DFT results

| formula | symmetry | method | result | experiment |
|---|---|---|---|---|
| beta-tellurium(I) iodide | C2/m, monoclinic | HSE06 | computed minimum direct band gap 1.40 eV | TeI (P-1): band gap = 1.1 eV (300 K, thermal activation) |
| rubidium copper trichloride | Pbcn, orthorhombic | r²SCAN+rVV10 | computed minimum direct band gap 0.89 eV | - |
| Rb4Tl4CaO5 | C2/m, monoclinic | r²SCAN+rVV10 | computed minimum direct band gap 1.34 eV | - |
| KMoF4 | Fdd2 | HSE06 | computed minimum direct band gap 4.19 eV | - |
| vacancy-ordered double perovskite cesium hexabromotitanate | - | HSE06 | computed minimum direct band gap 2.78 eV | - |
| BaVN2I | C2221, orthorhombic | HSE06 | computed minimum direct band gap 1.60 eV | - |
| CaMgS2 | P2/m, monoclinic | r²SCANh | computed minimum direct band gap 4.01 eV; calculated density 2.31 g/cc | - |
| KSbB2O6 | Cc, monoclinic | PBE | computed minimum direct band gap 2.96 eV | - |
| RbInBr4 | I41/a, tetragonal | HSE06 | computed minimum direct band gap 4.02 eV | - |
| LiYTe2 | R-3m, rhombohedral | HSE06 | computed minimum direct band gap 2.88 eV | - |
| CH2SCl4 | P-1, triclinic | r²SCAN+D4 | computed minimum direct band gap 3.05 eV | - |
| RbRhF4 | C2/c | HSE06 | computed minimum direct band gap 3.04 eV | - |
| KLi2P | Fm-3m, cubic | HSE06 | computed minimum direct band gap 2.90 eV | - |
| Cs6SrS4 | P63mc, hexagonal | r²SCAN | computed minimum direct band gap 2.47 eV | - |
| dipotassium tellurate | I4/mmm, tetragonal | HSE06 | computed minimum direct band gap 3.87 eV | - |
| mercury(I) tungstate | Pc, monoclinic | r²SCAN+U | computed minimum direct band gap 2.66 eV | - |